First-principles data

Task: estimate the SevenNet-l3i5 (machine-learned potential) result for YScTa2O8 (P2).
Answer: E_form -3.21 eV/atom

When NaF (Fm-3m) is measured, the formation enthalpy is -569 kJ/mol (standard enthalpy).
Task: estimate the RPBE result for rock-salt NaF.
Answer: E_form -2.65 eV/atom

Task: estimate the r2SCAN result for rhombohedral MoV3O6 (R3) (remark: doubtful).
Answer: E_form -2.46 eV/atom

Task: estimate the PBE result for MnPt2Ni9 (P-3m1) (remark: doubtful: it includes the strain energy of another functional's geometry).
Answer: E_form -0.05 eV/atom

Q: What does PBEsol give for tetragonal SnRuSr2O6 (I4/m) (remark: doubtful: it includes the strain energy of another functional's geometry)?
A: The E_form is -2.12 eV/atom.

Q: What does MACE-MPA-0 (machine-learned potential) give for orthorhombic HfPbSr2O6 (Pmm2)?
A: The E_form is -2.64 eV/atom.

Q: What does PET-OMat-S (machine-learned potential) give for tetragonal Ru2Cu2AsSb (P4mm)?
A: The E_form is -0.03 eV/atom.

Task: estimate the MACE-MPA-0 (machine-learned potential) result for MnSe2 (Pa-3).
Answer: E_form -0.36 eV/atom

Q: What does PET-OMat-S (machine-learned potential) give for hexagonal Sr3SeTe2 (P-6m2)?
A: The E_form is -1.78 eV/atom.

Task: estimate the PW91 result for cubic NbTaK2O6 (Fm-3m) (remark: doubtful: it includes the strain energy of another functional's geometry).
Answer: E_form -2.69 eV/atom

Task: estimate the r2SCAN+rVV10 result for triclinic Ge2SSe (P1).
Answer: E_form -0.27 eV/atom

Task: estimate the r2SCAN result for rhombohedral Mg6Sb3As (R-3m).
Answer: E_form -0.43 eV/atom

Task: estimate the PET-OMAD-S (machine-learned potential) result for tetragonal NbSiAs (P4/nmm).
Answer: E_form -0.67 eV/atom

Task: estimate the PET-OMat-S (machine-learned potential) result for tetragonal BiNi2Br (P-4m2).
Answer: E_form 0.21 eV/atom

Q: What does PBEsol give for K2NiF4-type RuBa2O4 (remark: doubtful)?
A: The E_form is -2.19 eV/atom.

Q: What does rev-vdW-DF2 give for tetragonal HgCoZr4 (I422) (remark: doubtful: it includes the strain energy of another functional's geometry)?
A: The E_form is -0.12 eV/atom.

Task: estimate the PBE result for tetragonal SnSc2La2Si (I4mm) (remark: doubtful: it includes the strain energy of another functional's geometry).
Answer: E_form -0.61 eV/atom

Task: estimate the PBEsol result for trigonal ReMoSe2Te2 (P3m1) (remark: doubtful: it includes the strain energy of another functional's geometry).
Answer: E_form -0.21 eV/atom

Task: estimate the r2SCAN result for monoclinic BeMgS4 (P2_1/c) (remark: doubtful: it includes the strain energy of another functional's geometry).
Answer: E_form -0.79 eV/atom

Task: estimate the PBE result for orthorhombic GaIn4Sb3N2 (Imm2).
Answer: E_form 0.09 eV/atom

When TiPbO3 (P4mm) is measured, the formation enthalpy is -1191 kJ/mol, or -2.468 eV/atom (single crystal, 298 K, Knudsen effusion mass spectrometry with DSC heat capacities).
Q: What does SCAN give for cubic TiPbO3 (Pm-3m) (starting symmetry: Pmmm)?
A: The E_form is -2.59 eV/atom.

Q: What does PBE give for InGaN2 (Pna21)?
A: The E_form is -0.15 eV/atom.

Task: estimate the PBE result for hexagonal In13Ni9Er4 (P-6m2).
Answer: E_form -0.24 eV/atom

Q: What does PET-MAD-S 1.6 (machine-learned potential) give for trigonal Cd3Mg3SeTe5 (P3m1)?
A: The E_form is -0.86 eV/atom.

Task: estimate the PBEsol result for W3Mo2C5 (Cm).
Answer: E_form -0.23 eV/atom

Q: What does r2SCAN+D4 give for RbLiFBr (R3m)?
A: The E_form is -2.30 eV/atom.

Task: estimate the PBE+U result for orthorhombic CrWO4 (Cmmm).
Answer: E_form -2.27 eV/atom

Q: What does PBEsol give for tetragonal NbAlBa2O6 (P4/mmm)?
A: The E_form is -3.00 eV/atom.

Task: estimate the PBE result for orthorhombic SnIn2NiAu4 (Pmm2) (remark: doubtful: it includes the strain energy of another functional's geometry).
Answer: E_form -0.02 eV/atom

Q: What does PET-OMat-S (machine-learned potential) give for In4GaN2As3 (R3m)?
A: The E_form is 0.13 eV/atom.

Task: estimate the LDA result for tetragonal InSc2YN4 (I-4m2).
Answer: E_form -1.69 eV/atom

Task: estimate the PBEsol result for tetragonal ZnCu2Ni (P4/mmm).
Answer: E_form -0.13 eV/atom